{"compound": "cubic GeNiSi", "space_group": "F4̄3m", "method": "PBE", "mean atomic volume [Å³/atom]": 15}
{"compound": "MgCu2-type Al₂Ca", "system": "La_Ca, 25% La doping", "method": "PBE+D4", "electronic density of states near the Fermi level (within about 0.4 eV) [states/eV per atom]": 0.515}
{"compound": "aluminum oxide", "system": "(0001)-oriented film, thickness ~11 Å, In replacing the outermost Al atoms", "method": "PBEsol", "CBM depth below vacuum [eV]": 2.5}
{"compound": "tetragonal ordered Mg₀.₅Cd₀.₅S", "space_group": "P4/mmm", "system": "(110)-oriented surface, slab thickness = 10.6 Å", "method": "PBE", "ionisation energy [eV]": 4.8}
{"compound": "fluorite-type CoSi2", "space_group": "Fm-3m", "system": "Ge substituting for Si, 1 in 16", "method": "PBE", "substitution energy E_sub [eV]": 0.7}
{"compound": "GeSi5N8", "space_group": "Pm", "system": "Ga substituting for Si (site 4 of 5), 1 in 10", "method": "PBEsol", "remark": "doubtful: the moment doesn't fit the electron count, so bands are partly filled on this k-mesh", "net spin magnetization integrated over the cell [μ_B]": 0.667, "maximum site-projected spin moment [μ_B]": 0.128}
{"compound": "cubic ordered SnAs₀.₇₅P₀.₂₅", "space_group": "Pm3̄m", "system": "Sb_Sn (next to 6 As), on 1 of 16 sublattice sites", "method": "PET-OMAD-S (machine-learned potential)", "substitution energy E_sub [eV]": 0.3}
{"compound": "hexagonal Al₂GaN₃", "space_group": "P6₃mc", "system": "neutral V_Al (site 2 of 2), 48-atom simulation cell, with respect to the elemental phases", "method": "LDA", "remark": "doubtful: it includes the strain energy of another functional's geometry", "energy of formation [eV]": 9.7}
{"compound": "trigonal Al₂Cu", "space_group": "P3̄m1", "system": "Pd_Cu, on 1 of 9 sublattice sites", "method": "PBEsol", "remark": "doubtful", "electronic density of states near the Fermi level (within about 0.4 eV) [states/eV per atom]": 0.250}
{"compound": "SnSi3O8", "space_group": "P2", "method": "MACE-MPA-0 (machine-learned potential)", "mean atomic volume [Å³/atom]": 9}
{"compound": "tetragonal ordered Mg₀.₂Zn₀.₈O", "space_group": "I4̄", "system": "(100)-oriented surface, slab thickness = 10.8 Å", "method": "PBEsol", "ionisation energy [eV]": 6.0}
{"compound": "rhombohedral MoO₆V₃", "space_group": "R3", "method": "vdW-DF", "remark": "doubtful", "maximum site-projected spin moment [μ_B]": 1.538}
{"compound": "trigonal C₃NbTa₂", "space_group": "P3̄m1", "system": "(101̄0)-oriented surface, slab thickness = 13.7 Å", "method": "PBEsol", "workfunction [eV]": 4.2}
{"compound": "Ga3Al3As2PSb3", "space_group": "P31m", "method": "PBE", "G_VRH [GPa]": 34.28, "isotropic Young's modulus in the Voigt–Reuss–Hill (VRH) scheme [GPa]": 85.58, "maximum zone-centre vibrational frequency of the computational cell [cm^-1]": 357.4, "energy of mixing ΔE_mix (reference states: GaAlAsSb and GaAlPSb, both in space group P3m1) [meV/atom]": -1.308, "Hill-averaged Poisson ratio": 0.248, "estimated Vickers hardness (empirical correlation) [GPa]": 5.176}
{"compound": "MnFe2Ni3", "space_group": "P2/m", "system": "(001) surface, 6.1 Å film", "method": "PBEsol", "surface energy per unit area [J m-2]": 2.5}
{"compound": "trigonal Al₃Pt₂", "space_group": "P3̄m1", "system": "(0001)-oriented surface, slab thickness = 5.2 Å", "method": "optB86b-vdW", "remark": "doubtful: it includes the strain energy of another functional's geometry", "surface energy per unit area [J m-2]": 1.6}
{"compound": "Ag6InSn", "space_group": "P4/mmm", "system": "Ge substituting for In, 1 in 4", "method": "PBEsol", "remark": "doubtful: the k-mesh, or the interpolation on it, may be too coarse", "electronic density of states near the Fermi level (within about 0.4 eV) [states/eV per atom]": 0.268}
{"compound": "orthorhombic Ni₂Pt", "space_group": "Immm", "system": "(001)-oriented surface, slab thickness = 15.5 Å", "method": "PBE", "net magnetic moment μ [Bohr magnetons per atom]": 0.6}
{"compound": "tetragonal Al₂BLaRu₂", "space_group": "P4/mmm", "system": "C_B, 12.5% C doping", "method": "r2SCAN", "unit-cell parameter a [Å]": 4.204, "lattice constant c [Å]": 5.679, "average of the 4 shortest interatomic distances from the doping site [Å]": 2.046, "lattice volume change on a per-atom basis [%]": -0.400}
{"compound": "monoclinic Hf₂S₂Se₄Zr", "space_group": "Cm", "method": "PBE+D3(BJ)", "formation energy [eV per atom]": -1.5}
{"compound": "Ba2HfZrO6", "space_group": "P4/mmm", "system": "N substituting for O (next to 2 Zr), 1 in 18", "method": "LDA", "net spin magnetization integrated over the cell [μ_B]": 1, "maximum site-projected spin moment [μ_B]": 0.732}
{"compound": "AgCuS", "space_group": "Cmcm", "system": "(010) surface, 10.1 Å film", "method": "r2SCAN", "calculated direct band gap [eV]": 1.103, "measured": "bulk AgCuS (room-temperature orthorhombic (beta), Cmc21): band gap 1.25 eV (powder, 300 K, diffuse reflectance)"}
{"compound": "WVO4", "space_group": "Cmmm", "system": "(100) surface, 6.6 Å film", "method": "PBE", "workfunction [eV]": 4.6}
{"compound": "hexagonal NNaSn", "space_group": "P6₃mc", "system": "(112̄0)-oriented surface, slab thickness = 6.6 Å", "method": "PBEsol", "ionisation energy [eV]": 3.4}